Crystal, Symmetry, Case, Method, Result, experiment
CaCdPH, R-3m, on the lattice of CaZnPH, DFT (PBEsol), lowest optical phonon at the zone centre (negative if imaginary) 84.09 cm⁻¹, -
ordered Mg0.125Hg0.25Zn0.625Se, P3m1, -, r2SCAN meta-GGA, density 5.802 g/cm³; mean distance to the nearest neighbour 2.484 Å; lattice constant a 4.107 Å; lattice constant c 27.12 Å; mean distance from the Se site to its 4 nearest neighbours 2.528 Å, -
Zr3B4, Immm, -, WC, density of states within about 0.2 eV of the Fermi level 0.478 states/eV per atom, -
Rh2CuSi, Immm, -, r2SCAN meta-GGA, volume 12 Å³ per atom, -
M'-type gadolinium tantalate, -, "under biaxial strain of +2% in the (001) plane, other dimensions fixed", DFT (PBEsol), magnetic moment 1.2 μB per atom, "unstrained GdTaO4 (C2/c): saturation moment per atom = 1.147 μB (powder, saturating magnetisation at 2 K and 9 T)"
ordered Ga0.2Sc0.4Al0.4N, C2, -, DFT (PBEsol), formation energy -1.3 eV per atom, -
ordered In0.5Ga0.25Al0.25Sb, Amm2, -, HSE06 hybrid DFT, calculated band gap 0.6 eV, -
Sc4Sb3Se, Pm-3m, -, TPSS, density of states within about 0.2 eV of the Fermi level 0.302 states/eV per atom, -